{"compound": "TaFe2", "space_group": "Fd-3m", "method": "BLYP", "calculated band gap [eV]": 0.00, "experiment": "TaFe2 (P63/mmc): band gap 0 eV (metallic, no gap)"}
{"compound": "Sr4Al2Ge2AsP", "space_group": "Pm", "method": "r2SCAN meta-GGA", "calculated band gap [eV]": 0.38}